Relaxed structures from a DFT study of interstitial Ni in GeSe2 (I-42d)

They can include metastable forms and reference structures, such as a clean host or a free molecule. Learned potentials proposed many of the starting structures, and made any amorphous part.

A periodic cell (Ge32NiSe64, charge -1, atomic moments summing to 0.8 μB), relaxed in r2SCAN+rVV10:
97
Lattice="0 -11.5864 -9.6418 -11.5864 0 -9.6418 11.5864 0 -9.6418" pbc="T T T"
Se -1.324 -10.12 -25.362
Ge -2.806 -8.709 -24.155
Ge 2.915 -8.652 -24.035
Se -4.269 -10.108 -22.914
Se -1.442 -7.202 -22.941
Se 1.48 -10.102 -22.823
Ge 2.928 -11.571 -21.667
Ge -2.873 -11.549 -21.652
Ge 2.864 -5.784 -21.634
Se -1.509 -4.241 -20.589
Se -7.235 -10.151 -20.537
Se 4.434 -10.205 -20.451
Se -4.326 -7.189 -20.469
Se 1.36 -7.189 -20.46
Se -1.43 -10.106 -20.45
Ge -5.808 -11.548 -19.273
Ge 0.032 -11.541 -19.254
Ge -0.103 -5.735 -19.271
Ni -2.945 -2.966 -19.283
Ge -5.781 -5.78 -19.193
Ge 5.771 -5.82 -19.241
Ge 0.051 -0.004 -18.968
Se -9.933 -9.828 -18.196
Se 7.287 -10.195 -18.054
Se -7.29 -7.306 -18.107
Se -4.382 -10.107 -18.048
Se 1.449 -10.081 -18.042
Se 4.356 -7.285 -18.032
Se -1.492 -7.22 -18.041
Se -4.192 -4.35 -17.958
Se 1.299 -4.29 -18.044
Se -1.779 -1.592 -17.909
Ge 5.813 -8.755 -16.867
Ge -11.43 -8.631 -16.872
Ge -5.842 -8.681 -16.839
Ge -0.007 -8.637 -16.843
Ge -5.718 -2.921 -16.771
Ge -0.189 -2.928 -16.782
Se -1.452 -10.097 -15.662
Se 7.281 -7.303 -15.703
Se -7.234 -4.376 -15.651
Se 4.288 -4.284 -15.704
Se 1.352 -1.425 -15.717
Se -7.219 -10.115 -15.558
Se 4.35 -10.148 -15.626
Se -4.384 -7.253 -15.62
Se 1.461 -7.222 -15.634
Se -10.131 -7.176 -15.516
Se -4.395 -1.467 -15.453
Se -1.447 -4.406 -15.417
Ge 2.84 -2.827 -14.512
Ge -2.93 -8.709 -14.426
Ge 2.906 -8.683 -14.434
Ge -8.652 -2.908 -14.438
Ge -2.913 -2.921 -14.312
Se 7.224 -4.344 -13.375
Se 4.364 -7.214 -13.27
Se 1.475 -4.295 -13.251
Se 4.316 -1.423 -13.298
Se -4.31 -10.222 -13.245
Se 1.456 -10.105 -13.218
Se -1.486 -7.282 -13.201
Se -10.12 -4.321 -13.226
Se -7.246 -1.43 -13.25
Se -1.446 -1.444 -13.175
Se -7.246 -7.241 -13.132
Se -4.364 -4.354 -13.111
Ge 8.64 -5.774 -12.118
Ge 2.955 -5.726 -12.067
Ge -2.902 -5.829 -11.976
Ge -8.736 -0.034 -12.018
Se 7.279 -1.59 -10.956
Se 1.506 -7.175 -10.882
Se -1.417 -10.221 -10.761
Se -4.339 -7.264 -10.762
Se -1.441 -4.368 -10.818
Se 4.409 -4.323 -10.834
Se -10.15 -1.416 -10.779
Se -4.328 -1.393 -10.806
Se 1.485 -1.406 -10.796
Se -7.297 -4.363 -10.743
Ge 0.049 -5.779 -9.635
Ge 5.892 -0.093 -9.632
Se 1.486 -4.31 -8.456
Se -1.359 -7.205 -8.389
Se -4.379 -4.349 -8.422
Se 4.448 -1.509 -8.4
Se -7.248 -1.417 -8.44
Se -1.399 -1.42 -8.424
Ge -5.809 -2.871 -7.245
Ge 0.042 -2.881 -7.237
Se -1.441 -4.323 -6.083
Se -4.343 -1.439 -6.057
Se 1.501 -1.464 -6.024
Ge -2.881 -2.882 -4.871
Se -1.405 -1.474 -3.673
Ge -2.79 -0.032 -2.385

A periodic cell (Ge16NiSe32, charge +2, atomic moments summing to 1.7 μB), relaxed in r2SCAN+rVV10 with forces of up to 0.16 eV/Å left:
49
Lattice="-11.5864 0 0 0 -11.5864 0 -5.7932 -5.7932 9.6418" pbc="T T T"
Ge -5.922 -5.772 0.071
Ge -5.816 -0.253 0.065
Se -4.404 -10.106 1.018
Se -10.117 -10.135 1.191
Se -7.333 -7.293 1.186
Se -1.389 -7.23 1.219
Se -10.104 -4.342 1.181
Se -1.362 -1.473 1.188
Se -4.416 -4.401 1.27
Se -7.294 -1.551 1.313
Ge -11.566 -8.702 2.405
Ge -5.836 -8.668 2.401
Ge -11.548 -2.931 2.412
Ge -5.809 -2.962 2.52
Se -4.353 -13.042 3.618
Se -13.025 -10.159 3.574
Se -7.191 -10.199 3.573
Se -10.081 -7.297 3.614
Se -4.338 -7.265 3.555
Se -13.019 -4.367 3.585
Se -10.145 -13.052 3.66
Se -7.258 -4.4 3.728
Ge -8.688 -14.472 4.843
Ge -8.661 -8.775 4.779
Ge -2.891 -8.717 4.765
Ge -14.428 -2.881 4.772
Se -13.028 -7.243 5.944
Se -13.018 -13.04 6.028
Se -10.115 -10.215 5.982
Se -4.321 -10.139 6
Se -7.222 -7.345 6.014
Se -4.296 -4.309 5.997
Se -7.22 -13.126 6.093
Se -10.136 -4.44 6.073
Ge -14.455 -5.783 7.123
Ge -14.483 -11.59 7.204
Ge -8.615 -11.573 7.183
Ge -8.65 -5.98 7.276
Ni -10.582 -15.221 8.299
Se -7.236 -16.018 8.38
Se -15.925 -13.024 8.409
Se -13.007 -10.136 8.377
Se -15.808 -7.21 8.44
Se -12.954 -16.003 8.548
Se -7.268 -10.137 8.475
Se -10.134 -7.424 8.473
Se -9.992 -12.936 8.674
Ge -17.346 -11.582 9.633
Ge -17.321 -5.807 9.637

A periodic cell (Ge16NiSe32, charge -1, atomic moments summing to 0.8 μB), relaxed in r2SCAN+rVV10 with forces of up to 0.18 eV/Å left:
49
Lattice="-11.5864 0 0 0 -11.5864 0 -5.7932 -5.7932 9.6418" pbc="T T T"
Se -4.288 -10.299 0.955
Se -7.208 -7.325 1.059
Se -10.102 -4.281 1.092
Se -1.388 -1.305 1.074
Se -1.35 -7.148 1.312
Se -4.373 -4.403 1.268
Se -7.355 -1.483 1.332
Se -10.024 -10.113 1.39
Ge -5.737 -8.771 2.237
Ge -11.563 -2.81 2.278
Ge -5.868 -2.964 2.429
Ge -11.487 -8.619 2.477
Se -4.378 -13.061 3.544
Se -4.349 -7.298 3.464
Se -13.009 -4.276 3.457
Se -10.112 -13.066 3.594
Se -12.989 -10.09 3.598
Se -7.155 -10.091 3.581
Se -10.078 -7.179 3.723
Se -7.269 -4.408 3.678
Ge -2.848 -2.864 4.715
Ge -2.927 -8.697 4.753
Ge -8.559 -8.603 4.877
Ge -8.751 -2.969 4.876
Se -7.203 -13.043 5.896
Se -10.015 -10.172 5.936
Se -13.095 -7.217 5.912
Se -4.288 -4.325 5.885
Se -13.038 -13.011 5.968
Se -4.317 -10.128 6.024
Se -7.294 -7.15 6.222
Se -10.177 -4.252 6.265
Ge -14.464 -11.589 7.232
Ge -8.588 -11.61 7.167
Ge -14.503 -5.774 7.161
Ge -8.842 -5.93 7.664
Se -6.84 -15.493 8.28
Se -10.092 -13.092 8.307
Se -12.924 -10.148 8.345
Se -10.554 -7.595 8.262
Se -13.036 -16.006 8.414
Se -15.962 -13.06 8.353
Se -7.212 -10.148 8.418
Se -15.963 -7.094 8.444
Ni -9.235 -15.391 8.537
Ge -17.337 -17.079 9.609
Ge -17.331 -11.586 9.612
Ge -11.536 -11.62 9.598
Ge -11.701 -6.037 9.564

A periodic cell (Ge16NiSe32, charge -1, atomic moments summing to 0.8 μB), relaxed in r2SCAN+rVV10 with forces of up to 0.19 eV/Å left:
49
Lattice="-11.5864 0 0 0 -11.5864 0 -5.7932 -5.7932 9.6418" pbc="T T T"
Ge -0.151 -5.97 0.003
Se -7.205 -7.08 1.017
Se -4.32 -10.093 1.069
Se -1.414 -1.565 1.097
Se -10.158 -10.183 1.227
Se -10.125 -4.55 1.19
Se -7.145 -1.401 1.346
Se -1.565 -7.245 1.398
Se -4.228 -4.326 1.387
Ge -5.793 -8.593 2.212
Ge -11.647 -8.766 2.432
Ge -11.56 -2.949 2.38
Ge -5.691 -2.875 2.518
Se -7.268 -10.046 3.366
Se -10.126 -13.062 3.539
Se -4.342 -7.264 3.526
Se -10.187 -7.286 3.599
Se -7.224 -4.327 3.619
Se -13.053 -10.226 3.652
Se -4.337 -12.993 3.782
Se -12.977 -4.233 3.755
Ge -8.621 -8.659 4.726
Ge -3.013 -8.794 4.776
Ge -8.7 -2.901 4.803
Ge -14.401 -14.331 5.032
Se -10.034 -10.173 5.867
Se -4.529 -10.156 5.891
Se -13.07 -7.321 5.889
Se -7.241 -13.051 5.975
Se -7.211 -7.247 5.994
Se -4.267 -4.398 5.997
Se -10.12 -4.34 6.034
Se -13.217 -12.8 6.377
Ge -8.646 -11.571 7.181
Ge -14.429 -5.879 7.185
Ge -8.662 -5.804 7.227
Ge -14.822 -11.368 7.629
Se -12.555 -9.654 8.21
Se -16.324 -13.218 8.305
Se -10.174 -7.294 8.332
Se -13.038 -16.016 8.434
Se -7.106 -15.986 8.368
Se -15.807 -7.418 8.423
Se -10.111 -12.898 8.451
Se -7.264 -10.162 8.481
Ni -14.68 -9.493 9.089
Ge -11.511 -11.307 9.579
Ge -17.309 -5.89 9.61
Ge -11.545 -5.842 9.62

A periodic cell (Ge16NiSe32, charge -1, atomic moments summing to 0.8 μB), relaxed in r2SCAN+rVV10 with forces of up to 0.16 eV/Å left:
49
Lattice="-11.5864 0 0 0 -11.5864 0 -5.7932 -5.7932 9.6418" pbc="T T T"
Ge -11.501 -5.61 0.052
Se -4.384 -4.454 1.001
Se -7.23 -1.45 1.07
Se -10.214 -10.021 1.171
Se -1.448 -1.361 1.238
Se -4.427 -10.122 1.321
Se -1.48 -7.072 1.274
Se -7.359 -7.203 1.406
Se -10.079 -4.331 1.425
Ge -5.781 -2.967 2.217
Ge -11.563 -2.791 2.448
Ge -5.896 -8.668 2.521
Ge -11.638 -8.645 2.478
Se -4.347 -13.084 3.401
Se -7.25 -4.335 3.464
Se -10.12 -12.935 3.632
Se -13.082 -10.128 3.615
Se -4.375 -7.229 3.65
Se -13.026 -4.267 3.616
Se -7.258 -10.166 3.733
Se -10.175 -7.344 3.828
Ge -8.557 -14.376 4.729
Ge -2.913 -8.666 4.84
Ge -2.983 -2.879 4.752
Ge -8.768 -8.859 5.043
Se -7.024 -13.021 5.803
Se -13.17 -12.97 5.923
Se -10.07 -4.248 5.876
Se -4.383 -10.078 6.027
Se -7.31 -7.215 6.023
Se -4.386 -4.313 6.011
Se -13.095 -7.209 6.064
Se -9.947 -10.433 6.342
Ge -14.568 -11.566 7.23
Ge -8.719 -5.687 7.17
Ge -14.538 -5.746 7.264
Ge -8.325 -11.903 7.599
Se -10.665 -13.429 8.251
Se -13.049 -15.827 8.367
Se -7.338 -15.718 8.389
Se -6.942 -9.97 8.374
Se -16.077 -7.154 8.421
Se -10.145 -7.117 8.405
Se -15.949 -12.989 8.511
Se -13.083 -10.211 8.453
Ni -8.539 -13.717 9.165
Ge -11.619 -17.275 9.598
Ge -5.888 -17.245 9.626
Ge -11.694 -11.794 9.589

A periodic cell (Ge16NiSe32, charge +2, net moment 2 μB), relaxed in HSE06:
49
Lattice="-11.5864 0 0 0 -11.5864 0 -5.7932 -5.7932 9.6418" pbc="T T T"
Ge -11.611 -5.759 0.043
Ge -5.781 -0.056 0.035
Ni -2.901 -2.918 0.211
Se -10.176 -10.151 1.173
Se -4.346 -10.173 1.175
Se -7.235 -7.259 1.162
Se -1.467 -7.228 1.176
Se -10.166 -4.301 1.187
Se -7.228 -1.517 1.175
Se -4.442 -4.471 1.304
Se -1.375 -1.359 1.3
Ge -11.603 -8.679 2.365
Ge -5.804 -8.723 2.357
Ge -11.561 -2.936 2.488
Ge -5.829 -2.872 2.485
Se -7.265 -10.149 3.539
Se -10.136 -7.256 3.543
Se -4.31 -13.055 3.594
Se -13.029 -10.112 3.575
Se -4.375 -7.291 3.57
Se -13.079 -4.343 3.594
Se -10.141 -13.061 3.657
Se -7.234 -4.33 3.669
Ge -8.697 -8.701 4.723
Ge -2.916 -8.704 4.768
Ge -14.491 -14.494 4.852
Ge -8.701 -14.494 4.86
Se -10.163 -10.11 5.942
Se -7.233 -7.295 5.946
Se -7.281 -13.021 6.049
Se -4.341 -10.158 5.96
Se -13.075 -7.264 5.972
Se -10.124 -4.403 6.022
Se -4.33 -4.355 6.043
Se -13.071 -13.053 6.055
Ge -8.634 -5.847 7.146
Ge -14.516 -11.574 7.197
Ge -8.768 -11.556 7.15
Ge -14.476 -5.826 7.198
Se -12.957 -16.04 8.39
Se -7.291 -15.977 8.411
Se -16.018 -12.952 8.402
Se -10.107 -13.004 8.421
Se -13.053 -10.141 8.388
Se -7.262 -10.085 8.362
Se -15.931 -7.253 8.403
Se -10.128 -7.319 8.365
Ge -11.659 -11.637 9.534
Ge -5.753 -5.76 9.537

A periodic cell (Ge16NiSe32, charge +1, net moment 1 μB), relaxed in HSE06:
49
Lattice="-11.5864 0 0 0 -11.5864 0 -5.7932 -5.7932 9.6418" pbc="T T T"
Ge -5.783 -11.576 0.016
Ge -11.585 -5.803 0.035
Se -10.189 -10.163 1.21
Se -4.342 -10.137 1.197
Se -7.201 -7.218 1.194
Se -1.451 -7.242 1.203
Se -10.188 -4.316 1.21
Se -7.188 -1.478 1.181
Se -4.339 -4.39 1.28
Se -1.453 -1.408 1.271
Ge -11.597 -8.686 2.405
Ge -5.79 -8.693 2.39
Ge -11.599 -2.912 2.462
Ge -5.772 -2.863 2.451
Se -10.139 -13.059 3.625
Se -4.313 -13.036 3.638
Se -13.023 -10.108 3.626
Se -7.244 -10.128 3.57
Se -10.131 -7.262 3.584
Se -4.349 -7.285 3.613
Se -7.216 -4.316 3.619
Se -13.045 -4.338 3.65
Ge -8.682 -8.694 4.772
Ge -2.902 -8.698 4.823
Ge -8.677 -2.895 4.816
Ge -14.477 -14.478 4.859
Se -7.261 -13.024 6.02
Se -4.319 -10.156 6.022
Se -10.127 -10.115 5.992
Se -7.248 -7.264 5.994
Se -13.085 -7.242 6.031
Se -10.112 -4.357 5.994
Se -4.328 -4.339 6.043
Se -13.056 -13.042 6.072
Ge -8.709 -11.57 7.18
Ge -14.493 -5.791 7.243
Ge -8.664 -5.8 7.171
Ge -14.482 -11.578 7.251
Se -10.178 -7.24 8.349
Se -13.013 -15.965 8.432
Se -7.269 -15.978 8.437
Se -10.1 -12.985 8.442
Se -13.029 -10.133 8.436
Se -7.191 -10.142 8.368
Se -15.928 -7.243 8.44
Se -15.939 -13.003 8.452
Ge -11.587 -11.577 9.608
Ni -8.684 -8.691 9.63
Ge -5.79 -5.799 9.608

A periodic cell (Ge16NiSe32), relaxed in HSE06:
49
Lattice="-11.5864 0 0 0 -11.5864 0 -5.7932 -5.7932 9.6418" pbc="T T T"
Ge -5.706 -5.688 0.014
Ge -0.094 -0.106 0.018
Se -4.285 -10.147 1.143
Se -1.501 -7.234 1.137
Se -10.257 -10.205 1.182
Se -7.129 -7.192 1.163
Se -10.262 -4.307 1.233
Se -7.109 -1.487 1.228
Se -4.197 -4.317 1.301
Se -1.596 -1.491 1.3
Ge -11.631 -8.663 2.337
Ge -5.753 -8.718 2.332
Ge -11.671 -2.9 2.495
Ge -5.7 -2.892 2.489
Se -7.261 -10.132 3.475
Se -10.125 -7.245 3.475
Se -10.162 -13.061 3.633
Se -13.026 -10.077 3.614
Se -4.355 -7.292 3.601
Se -7.22 -4.316 3.62
Se -4.312 -13.04 3.744
Se -13.048 -4.336 3.761
Ge -8.688 -8.686 4.678
Ge -2.905 -8.686 4.832
Ge -8.685 -2.897 4.818
Ge -14.483 -14.483 4.962
Se -10.127 -10.11 5.89
Se -7.237 -7.257 5.874
Se -7.251 -13.008 5.989
Se -4.298 -10.165 6.038
Se -10.105 -4.364 6.015
Se -13.086 -7.238 6.053
Se -13.028 -13.056 6.155
Se -4.348 -4.336 6.15
Ge -8.683 -11.502 7.133
Ge -8.683 -5.886 7.136
Ge -14.447 -11.553 7.299
Ge -14.514 -5.828 7.305
Se -7.272 -9.997 8.334
Se -10.102 -7.38 8.341
Se -7.279 -16.064 8.4
Se -10.093 -12.9 8.4
Se -12.985 -16.033 8.466
Se -15.966 -12.923 8.485
Se -13.014 -10.086 8.485
Se -15.94 -7.287 8.504
Ge -5.895 -11.501 9.626
Ni -8.688 -8.691 9.628
Ge -11.482 -5.869 9.622

A periodic cell (Ge16NiSe32, charge -1, net moment 1 μB), relaxed in HSE06:
49
Lattice="-11.5864 0 0 0 -11.5864 0 -5.7932 -5.7932 9.6418" pbc="T T T"
Ge -5.861 -5.828 0.008
Ge -11.423 -11.465 0.539
Se -9.759 -9.545 0.99
Se -7.324 -7.367 1.071
Se -4.373 -10.181 1.183
Se -1.371 -7.182 1.206
Se -10.281 -4.267 1.197
Se -7.196 -1.51 1.199
Se -4.36 -4.422 1.273
Se -1.797 -1.643 1.379
Ge -5.846 -8.73 2.345
Ge -11.334 -8.528 2.323
Ge -11.823 -2.972 2.46
Ge -5.788 -2.907 2.468
Se -12.865 -10.073 3.348
Se -10.233 -13.126 3.549
Se -4.322 -7.298 3.454
Se -7.285 -4.369 3.561
Se -7.226 -10.104 3.677
Se -4.437 -13.116 3.804
Se -10.147 -7.108 3.8
Se -13.015 -4.435 3.882
Ge -2.779 -8.704 4.599
Ge -8.664 -8.617 4.83
Ge -8.754 -2.936 4.764
Ge -14.516 -14.552 4.945
Se -4.228 -10.106 5.823
Se -7.329 -13.021 5.908
Se -13.091 -7.261 5.933
Se -10.15 -10.096 5.952
Se -13.062 -13.04 6.055
Se -7.183 -7.274 6.082
Se -10.051 -4.407 6.087
Se -4.36 -4.349 6.192
Ge -8.779 -11.609 7.126
Ge -14.467 -11.503 7.158
Ge -14.555 -5.924 7.294
Ge -8.516 -5.748 7.316
Se -12.959 -16.08 8.338
Se -15.981 -12.889 8.302
Se -7.263 -10.153 8.257
Se -10.15 -7.27 8.288
Se -13.044 -10.125 8.45
Se -10.13 -12.998 8.456
Se -7.15 -15.978 8.579
Se -15.905 -7.192 8.656
Ge -5.823 -11.526 9.6
Ni -8.756 -8.81 9.58
Ge -11.558 -5.87 9.629

A periodic cell (Ge16NiSe32, charge +4), relaxed in HSE06 with forces of up to 0.15 eV/Å left:
49
Lattice="-11.5864 0 0 0 -11.5864 0 -5.7932 -5.7932 9.6418" pbc="T T T"
Ge -6.098 -5.926 0.081
Ge -11.12 -5.517 0.26
Se -1.291 -2.027 0.951
Se -10.254 -10.334 1.124
Se -4.446 -10.12 1.147
Se -7.194 -1.487 1.137
Se -7.481 -7.407 1.202
Se -1.276 -6.822 1.232
Se -4.509 -4.655 1.35
Se -9.688 -4.28 1.58
Ge -11.674 -8.851 2.277
Ge -5.943 -8.783 2.381
Ge -5.698 -2.715 2.429
Ge -11.345 -3.038 2.667
Se -4.048 -12.987 3.441
Se -13.203 -10.174 3.44
Se -10.286 -7.381 3.511
Se -4.504 -7.303 3.547
Se -7.353 -10.238 3.602
Se -10.105 -12.942 3.719
Se -12.924 -4.4 3.742
Se -7.022 -4.142 3.777
Ge -8.763 -8.743 4.73
Ge -3.014 -8.716 4.722
Ge -14.4 -14.47 4.831
Ge -8.617 -14.372 4.904
Se -4.385 -10.204 5.948
Se -13.091 -7.329 5.876
Se -7.358 -7.214 5.852
Se -12.998 -13.005 6.047
Se -4.303 -4.301 5.974
Se -10.108 -4.208 6.05
Se -7.264 -12.89 6.199
Se -10.25 -10.002 6.16
Ge -14.471 -11.551 7.149
Ge -8.972 -11.639 7.145
Ge -14.464 -5.827 7.087
Ge -8.772 -5.827 7.14
Se -15.918 -7.325 8.224
Se -13.075 -16.006 8.345
Se -7.32 -16.066 8.444
Se -16.023 -12.846 8.407
Se -13.027 -10.157 8.414
Se -10.193 -7.255 8.354
Se -10.019 -13.001 8.79
Se -7.005 -9.662 9.021
Ge -5.78 -5.933 9.4
Ni -8.601 -11.283 9.545
Ge -11.611 -5.8 9.558

A periodic cell (Ge16NiSe32, charge +4), relaxed in HSE06:
49
Lattice="-11.5864 0 0 0 -11.5864 0 -5.7932 -5.7932 9.6418" pbc="T T T"
Ge -6.13 -5.862 0.105
Ge -11.148 -5.603 0.273
Se -1.238 -2.088 0.866
Se -4.439 -10.067 1.15
Se -7.478 -7.5 1.143
Se -10.249 -10.363 1.192
Se -7.218 -1.437 1.159
Se -1.239 -6.94 1.275
Se -4.584 -4.606 1.396
Se -9.684 -4.361 1.583
Ge -11.653 -8.818 2.33
Ge -5.728 -2.696 2.445
Ge -5.937 -8.781 2.455
Ge -11.342 -3.089 2.631
Se -4.063 -12.944 3.408
Se -13.22 -10.184 3.412
Se -7.368 -10.256 3.62
Se -10.21 -7.382 3.573
Se -4.495 -7.296 3.582
Se -10.154 -12.974 3.71
Se -12.997 -4.393 3.67
Se -7.027 -4.13 3.805
Ge -3.019 -8.735 4.721
Ge -14.397 -14.425 4.781
Ge -8.697 -8.734 4.811
Ge -8.666 -14.393 4.907
Se -13.065 -7.332 5.845
Se -4.391 -10.214 5.944
Se -12.989 -12.993 6.036
Se -7.289 -7.241 5.97
Se -10.122 -4.3 6.022
Se -4.292 -4.265 5.95
Se -10.287 -9.983 6.103
Se -7.339 -12.924 6.227
Ge -14.409 -5.76 7.042
Ge -9.034 -11.615 7.126
Ge -14.493 -11.572 7.154
Ge -8.749 -5.837 7.184
Se -15.794 -7.259 8.239
Se -13.004 -15.933 8.315
Se -16.036 -12.896 8.383
Se -13.103 -10.139 8.427
Se -10.212 -7.251 8.376
Se -7.311 -16.05 8.481
Se -10.128 -12.963 8.721
Se -6.882 -9.672 8.91
Ge -5.737 -5.914 9.392
Ni -8.614 -11.214 9.482
Ge -11.603 -5.779 9.582

A periodic cell (Ge16NiSe32, charge +2), relaxed in HSE06 with forces of up to 0.10 eV/Å left:
49
Lattice="-11.5864 0 0 0 -11.5864 0 -5.7932 -5.7932 9.6418" pbc="T T T"
Ge -5.836 -11.547 0.053
Ge -11.55 -5.865 0.109
Se -4.364 -4.372 1.14
Se -1.441 -1.456 1.127
Se -10.198 -10.212 1.227
Se -4.379 -10.12 1.208
Se -1.45 -7.275 1.245
Se -7.227 -7.192 1.208
Se -10.146 -4.344 1.217
Se -7.247 -1.474 1.165
Ge -11.615 -8.744 2.435
Ge -5.816 -8.673 2.404
Ge -11.59 -2.946 2.429
Ge -5.787 -2.833 2.404
Se -10.16 -13.061 3.6
Se -4.299 -13.037 3.574
Se -13.052 -10.175 3.631
Se -7.262 -10.131 3.565
Se -10.151 -7.299 3.596
Se -4.365 -7.266 3.617
Se -13.074 -4.353 3.582
Se -7.174 -4.302 3.618
Ge -8.691 -8.71 4.788
Ge -2.934 -8.725 4.799
Ge -8.682 -2.89 4.797
Ge -2.898 -2.901 4.814
Se -10.11 -4.393 5.95
Se -13.086 -13.049 6.046
Se -7.27 -13.013 6.021
Se -4.37 -10.177 5.993
Se -10.147 -10.109 6.03
Se -13.082 -7.277 5.987
Se -7.25 -7.293 6.023
Se -4.329 -4.351 5.997
Ge -14.537 -11.603 7.217
Ge -8.749 -11.594 7.192
Ge -14.474 -5.797 7.181
Ge -8.649 -5.795 7.166
Se -12.991 -15.968 8.369
Se -7.272 -15.938 8.405
Se -15.995 -13.041 8.418
Se -10.126 -13.038 8.424
Se -13.069 -10.158 8.38
Se -15.919 -7.232 8.384
Se -10.157 -7.223 8.447
Se -7.219 -10.183 8.488
Ge -11.643 -11.622 9.529
Ge -5.768 -5.764 9.521
Ni -8.684 -8.709 9.597

A periodic cell (Ge16NiSe32, charge +2, net moment 2 μB), relaxed in HSE06:
49
Lattice="-11.5864 0 0 0 -11.5864 0 -5.7932 -5.7932 9.6418" pbc="T T T"
Ge -5.854 -11.537 0.062
Ge -11.542 -5.868 0.083
Se -10.234 -10.243 1.22
Se -4.369 -10.138 1.215
Se -1.448 -7.265 1.228
Se -7.174 -7.165 1.214
Se -10.167 -4.327 1.198
Se -4.296 -4.339 1.243
Se -7.231 -1.495 1.174
Se -1.51 -1.491 1.241
Ge -11.61 -8.733 2.424
Ge -5.798 -8.676 2.412
Ge -5.77 -2.829 2.442
Ge -11.618 -2.977 2.461
Se -10.173 -13.063 3.572
Se -4.306 -13.022 3.63
Se -13.044 -10.141 3.643
Se -7.259 -10.125 3.573
Se -10.146 -7.284 3.581
Se -4.352 -7.268 3.62
Se -13.082 -4.377 3.641
Se -7.21 -4.318 3.572
Ge -8.699 -8.704 4.78
Ge -2.92 -8.708 4.821
Ge -8.695 -2.901 4.753
Ge -14.493 -14.492 4.853
Se -10.136 -4.357 5.934
Se -13.05 -13.06 6.047
Se -7.251 -13.048 5.952
Se -4.324 -10.18 6.022
Se -10.138 -10.111 6.04
Se -13.098 -7.252 6.028
Se -7.259 -7.3 6.04
Se -4.36 -4.346 6.026
Ge -8.73 -11.647 7.125
Ge -8.664 -5.755 7.117
Ge -14.479 -11.606 7.234
Ge -14.519 -5.796 7.221
Se -7.147 -10.252 8.313
Se -10.251 -7.152 8.291
Se -13.039 -15.961 8.41
Se -7.302 -15.948 8.427
Se -15.939 -13.036 8.438
Se -10.091 -13.032 8.441
Se -13.024 -10.149 8.413
Se -15.96 -7.242 8.426
Ni -8.697 -8.704 9.38
Ge -11.561 -11.581 9.569
Ge -5.849 -5.815 9.569

A periodic cell (Ge16NiSe32, charge +2, net moment 2 μB), relaxed in DD-RSH-CAM:
49
Lattice="-11.5864 0 0 0 -11.5864 0 -5.7932 -5.7932 9.6418" pbc="T T T"
Ge -11.588 -5.774 0.038
Ge -5.809 -0.038 0.027
Ni -2.906 -2.915 0.175
Se -4.361 -10.179 1.176
Se -10.178 -10.141 1.172
Se -7.233 -7.269 1.162
Se -1.455 -7.224 1.176
Se -10.158 -4.298 1.181
Se -7.231 -1.522 1.171
Se -4.462 -4.492 1.349
Se -1.353 -1.338 1.346
Ge -11.599 -8.674 2.373
Ge -5.806 -8.727 2.367
Ge -11.547 -2.939 2.495
Ge -5.846 -2.875 2.495
Se -4.305 -13.057 3.574
Se -7.264 -10.152 3.551
Se -13.027 -10.102 3.581
Se -10.134 -7.251 3.55
Se -4.373 -7.3 3.575
Se -13.08 -4.34 3.585
Se -10.136 -13.057 3.659
Se -7.251 -4.34 3.666
Ge -8.698 -8.7 4.727
Ge -14.492 -14.493 4.844
Ge -2.912 -8.703 4.778
Ge -8.702 -14.495 4.857
Se -13.063 -13.055 6.038
Se -7.273 -13.035 6.043
Se -4.334 -10.162 5.965
Se -10.153 -10.111 5.955
Se -13.08 -7.256 5.98
Se -7.244 -7.295 5.961
Se -10.133 -4.387 6.021
Se -4.335 -4.354 6.029
Ge -8.759 -11.575 7.141
Ge -8.641 -5.826 7.137
Ge -14.502 -11.58 7.189
Ge -14.489 -5.821 7.197
Se -7.219 -10.129 8.322
Se -10.176 -7.272 8.321
Se -12.99 -16.021 8.393
Se -7.298 -15.973 8.42
Se -15.987 -12.961 8.405
Se -10.097 -13.01 8.427
Se -13.041 -10.154 8.39
Se -15.944 -7.247 8.403
Ge -11.651 -11.646 9.542
Ge -5.758 -5.755 9.544

A periodic cell (Ge16NiSe32, charge +1, net moment 1 μB), relaxed in DD-RSH-CAM:
49
Lattice="-11.5864 0 0 0 -11.5864 0 -5.7932 -5.7932 9.6418" pbc="T T T"
Ge -5.8 -11.582 0.021
Ge -11.579 -5.796 0.041
Se -10.191 -10.15 1.202
Se -4.358 -10.144 1.193
Se -7.195 -7.239 1.189
Se -1.441 -7.24 1.2
Se -10.164 -4.314 1.202
Se -7.203 -1.485 1.189
Se -4.361 -4.415 1.307
Se -1.427 -1.387 1.307
Ge -11.599 -8.685 2.409
Ge -5.785 -8.697 2.401
Ge -11.585 -2.922 2.459
Ge -5.778 -2.864 2.454
Se -10.135 -13.053 3.612
Se -4.311 -13.041 3.634
Se -13.021 -10.106 3.635
Se -7.245 -10.121 3.584
Se -10.132 -7.261 3.584
Se -4.353 -7.279 3.621
Se -13.049 -4.322 3.648
Se -7.226 -4.308 3.619
Ge -8.685 -8.688 4.778
Ge -2.901 -8.692 4.825
Ge -8.688 -2.893 4.814
Ge -14.485 -14.481 4.868
Se -7.265 -13.038 6.021
Se -4.318 -10.157 6.011
Se -10.123 -10.117 5.995
Se -7.239 -7.267 5.995
Se -13.069 -7.24 6.022
Se -10.106 -4.354 6.007
Se -4.341 -4.343 6.044
Se -13.046 -13.043 6.057
Ge -14.476 -11.579 7.231
Ge -8.713 -11.582 7.175
Ge -14.493 -5.796 7.225
Ge -8.657 -5.801 7.167
Se -7.171 -10.168 8.335
Se -10.202 -7.211 8.326
Se -13.029 -15.974 8.433
Se -7.275 -15.966 8.433
Se -10.096 -12.997 8.444
Se -13.027 -10.153 8.438
Se -15.934 -7.217 8.445
Se -15.924 -12.983 8.46
Ge -11.584 -11.591 9.611
Ni -8.683 -8.689 9.63
Ge -5.799 -5.785 9.612
